Task: estimate the HSE06@PBE result for greenockite (cadmium monosulfide) (at 4 GPa).
Answer: calculated band gap 2.26 eV
When CdS (P63mc) at ambient pressure is measured, the band gap is 2.4 eV (bulk).

Q: What does DFT-r2SCAN give for orthorhombic SnSiO$_{4}$ in Cmmm?
A: The calculated band gap is 2.99 eV.

Task: estimate the B3PW91 result for alpha-GeTe in R3m (+2.4% biaxial strain in the (0001) plane, other dimensions held).
Answer: calculated band gap 1.22 eV
Measurements on unstrained GeTe (distorted rock salt, R3m) find a band gap of 0.6 eV.

Q: What does GW (G0W0@PBEsol) give for trigonal ScGaN$_{2}$ in P3m1 (on the lattice of ScInN2)?
A: The calculated band gap is 2.15 eV.

Task: estimate the r²SCAN+SOC result for TaNbC2 in P-6m2.
Answer: calculated band gap 0.00 eV

Task: estimate the GW (G0W0@PBEsol) result for B3 aluminium arsenide (at 2 GPa).
Answer: calculated band gap 1.95 eV
Measurements on AlAs (F-43m) at ambient pressure find a band gap of 2.15 eV (300 K).

Q: What does DFT-HSE06 give for tetragonal MgZnS$_{2}$ in P-4m2?
A: The calculated band gap is 3.87 eV.

Q: What does LDA+SOC give for C15 YPt$_{2}$?
A: The calculated band gap is 0.00 eV.
Experimentally, it has a band gap of 0 eV (C15, a metal, no gap).

Task: estimate the HSE06@PBE result for tetragonal InGa$_{2}$AlAs$_{4}$ in P-4m2 (on the lattice of InGa2AlP4).
Answer: calculated band gap 1.71 eV

Q: What does HSEsol give for zinc blende ZnSe (+2% biaxial strain in the (111) plane, other dimensions held)?
A: The calculated band gap is 2.12 eV.
Experiment gives unstrained ZnSe (F-43m) a band gap of 2.58 eV (298 K).

Task: estimate the DFT-PBEsol result for tetragonal silver gallium ditelluride in I-42d.
Answer: calculated band gap 0.27 eV
Experiment gives it a band gap of 1.32 eV (chalcopyrite, direct).

Q: What does GW (G0W0@PBE) give for B1 zinc monoxide (at 3 GPa)?
A: The calculated band gap is 2.26 eV.
Experimentally, ZnO (P63mc) at ambient pressure has a band gap of 3.3 eV (298 K).